Computed values

## Au2Ni (C2/m), at 4 GPa
EAM (force field) results
volume: 14.7 Å³ per atom

## CaAgAsS4 (I-4), I-4 order with 78% unlike pairs
DFT-PBEsol results
volume: 25.3 Å³ per atom

## AuGaMg2Se4 (I-42m)
DFT-r2SCAN results
volume: 25.3 Å³ per atom

## Al2ILiO6 (R3)
DFT-HSE06 results
volume: 10.1 Å³ per atom

## HfO6SrTe (P312)
DFT-HSE06 results
volume: 14.7 Å³ per atom

## H6Rb3Rh (Fm-3m)
LAK results
volume: 16.7 Å³ per atom

## Co4EuP3 (P4/mmm), -2% biaxial strain in the (001) plane
DFT-r2SCAN results
volume: 13.4 Å³ per atom

## Mn3O8SbZn2 (R-3m)
DFT-HSE06 results
remark: not the ground state
volume: 11.6 Å³ per atom

## Co4CrGa3 (P4/mmm), at 16 GPa
PET-OMat-S (machine-learned potential) results
volume: 11.0 Å³ per atom

## H2KO3PS (Cm)
WC results
volume: 14.4 Å³ per atom
experiment: volume = 14.40 Å³/atom (293 K, diffraction)

## Ca2Sb2Zn (C2/m)
MACE-MPA-0 (machine-learned potential) results
volume: 27.7 Å³ per atom

## FePt5 (P4/mmm)
DFT-PBEsol results
volume: 14.5 Å³ per atom

## AuClI2Rb4 (Cmmm)
PET-OMat-S (machine-learned potential) results
volume: 47.7 Å³ per atom

## Mo2RhS2Se4 (P3m1)
rVV10 results
volume: 21.1 Å³ per atom

## Na2GaI3 (C2/m), C2/m order
DFT-HSE06 results
volume: 35.2 Å³ per atom

## Mn3Co5 (Pmm2), +4.5% biaxial strain in the (001) plane
MEAM (force field) results
volume: 11.8 Å³ per atom

## Ba2O5Sc2 (Pbam)
DFT-HSE06 results
volume: 15.6 Å³ per atom

## CoHf3SSeTi3 (P-6)
MACE-MPA-0 (machine-learned potential) results
volume: 16.5 Å³ per atom

## RbAg3I6 (Cmmm), at 6 GPa
DFT-PBEsol results
volume: 29.4 Å³ per atom

## HfPd3Se6Te2 (P1)
DFT-r2SCAN results
volume: 23.6 Å³ per atom

## MgPbSe2 (Pmmn)
rev-vdW-DF2 results
volume: 29.0 Å³ per atom

## N2O6Zn (Pa-3), -0.8% uniaxial strain along [110]
PET-OMat-S+D3(BJ) (machine-learned potential) results
volume: 12.0 Å³ per atom

## CoCuRuTi (Pmmm)
MACE-MPA-0 (machine-learned potential) results
remark: doubtful: it relaxed to a cell whose proportions differ from the given one's by over 8%
volume: 13.0 Å³ per atom

## GaMoTi4 (P4/mcc)
OFR2 results
volume: 16.7 Å³ per atom